{"formula": "YTlGeBr6", "case": "thin film exposing the (11-20) face, about 14 Å thick (on the ordered crystal's own axes)", "xc": "HSE06 hybrid DFT", "calculated minimum direct band gap [eV]": 4.077}
{"formula": "Ga2AsSb", "sg": "I-42d", "case": "(110) surface, 4.2 Å film", "xc": "evGW0@r2SCAN", "calculated minimum direct band gap [eV]": 3.071, "expt.": "bulk GaAs0.5Sb0.5 (alloy, F-43m): band gap 0.81 eV"}
{"formula": "strontium silver germanide Sr2AgGe2", "sg": "C2/m", "case": "neutral C interstitial, 30-atom cell", "xc": "TASK", "DOS within ~0.4 eV of EF [states/eV per atom]": 0.277}
{"formula": "B4 ZnO", "xc": "CHGNet 0.3.0 (machine-learned potential)", "c44 [GPa]": 29.96, "VRH Poisson's ratio": 0.378, "speed of sound (longitudinal, polycrystalline) [km s⁻¹]": 5.496, "polycrystalline shear wave velocity [km s⁻¹]": 2.435, "Debye temperature from elastic wave velocities [K]": 353.5, "expt.": "C44 42.47 GPa (hexagonal, single crystal, 298 K), Poisson's ratio 0.345 (isotropic average of measured elastic constants), longitudinal speed of sound 6.33 km/s, transverse speed of sound 2.73 km/s (303 K), Debye temperature 415 K"}